DFT results

optB88-vdW gives HgPNI2 in Amm2 (at 2 gigapascals) a volume of 29 Å³/atom.
In the lab, unstrained FeP4 (monoclinic, P21/c) shows a band gap of 0.32 eV (300 K, thermal gap, twice the resistivity activation energy, resistivity vs temperature). PBEsol gives β-FeP4 in C2/c (-4.5% biaxial strain in the (001) plane) a computed smallest direct gap of 0.853 eV.
Experiment gives GeS0.25Se0.75 (alloy, Pnma) a band gap of 1.27 eV (nanostructure, diffuse reflectance). PBE0@PBE gives Ge4Se3S in Cmc21 a computed band gap of 1.9 eV.
PBE gives MoReS2Se2 in P3m1 (remark: doubtful: it includes the strain energy of another functional's geometry) a formation energy of -0.5 eV/atom.
revTPSS gives PbCdSeTe in R3m (+1.6% uniaxial strain along [0001]) an energy relative to the unstrained cell of 0.918 meV/atom and a uniaxial stress, positive in tension of 0.669 GPa.
PET-MAD-S 1.6 (machine-learned potential) predicts that TaNbN2 in Pmm2 (remark: without LO-TO splitting) has a highest zone-center phonon of 647 cm-1.
MACE-MPA-0 (machine-learned potential) gives NbGaP in P-62m (remark: without LO-TO splitting) a highest zone-center phonon of 316 cm-1.
r2SCAN gives BaSrZrGeO6 in F-43m (on the lattice of BaSrZrSnO6) an electron effective mass of 0.42 m_e.
When unstrained BaCoSO (orthorhombic, BaZnSO type, Cmcm) is measured, the ordered moment is 3.017 μB (single crystal, for Co, 100 K, neutron Laue diffraction refinement). WC gives BaCoSO in Cmcm (+0.75% uniaxial strain along [010]) a density of states within about 0.2 eV of the Fermi level of 0.624 states/eV per atom, a spin polarisation near the Fermi level of -55.08 % and a largest spin moment on one atom of 2.279 μB.
LAK gives Fe2CoNi in Pmmm a magnetic moment of 2.0 μB/atom.
Experimentally, MnAs (P63/mmc) has a saturation moment per atom of 1.7 μB (NiAs type, extrapolated to 0 K, magnetization). rSCAN predicts that NiAs-type MnAs has a magnetic moment of 1.8 μB/atom.
PBEsol gives Cu2PtNi in R3m (remark: doubtful) a spin polarisation near the Fermi level of -39.71 %.
PBEsol predicts that SnZr2NbO8 in P-4m2 (remark: doubtful) has a density of states within about 0.4 eV of the Fermi level of 0.244 states/eV per atom.
r2SCAN predicts that InGa2AlSb4 in Pmm2 (-1.5% uniaxial strain along [100], other dimensions held) has a computed smallest direct gap of 0.585 eV.
B3LYP gives RbCdScN2 in P-4m2 a computed smallest direct gap of 2.545 eV.
MEAM (force field) predicts that MnFeNi6 in P4/mmm (under biaxial strain of +1% in the (100) plane) has an energy relative to the unstrained cell of 1.653 meV/atom and a mean in-plane stress, positive in tension of 2.320 GPa.
Experimentally, SnO2 (P42/mnm) has a band gap of 3.62 eV (rutile, 298 K). HSE06 predicts that rutile SnO2 in P42/mnm has a computed band gap of 2.7 eV.
PBE predicts that In2Ga2PAs3 in R3m has a formation energy of -0.3 eV/atom.
LDA gives ZrPdNi2Si4 in Pm a density of states within about 0.4 eV of the Fermi level of 0.424 states/eV per atom.
PBE gives Mg3Zn2O5 in I4/mmm (at 10 gigapascals) a volume of 9 Å³/atom.
When Cu (Fm-3m) at ambient pressure is measured, the plasma energy is 9 eV (approximate, Drude plasma energy). PBE predicts that Cu in Fm-3m (at 12 GPa) has a density of states within about 0.2 eV of the Fermi level of 0.286 states/eV per atom, a mean Fermi velocity of 11.10 10⁵ m/s, a Drude plasma energy (mean over directions) of 9.359 eV and a resistivity times mean free path, ρλ (mean over directions) of 6.269 10⁻¹⁶ Ω m².
PBE predicts that YInAlN3 in C2/m has a hole mass (harmonic mean over directions) of 0.603 m_e.
PBEsol gives La3Al3N2O6 in Cm a lattice constant a of 12.15 Å, a lattice constant b of 5.846 Å, a lattice constant c of 7.157 Å, a density of 4.948 g/cm³, a mean distance to the nearest neighbour of 1.914 Å and a β of the conventional cell of 124.8 °.
r2SCAN predicts that MnSe in P63/mmc (at 8 GPa) (remark: not the ground state; doubtful; without LO-TO splitting) has a highest zone-center phonon of 261 cm-1.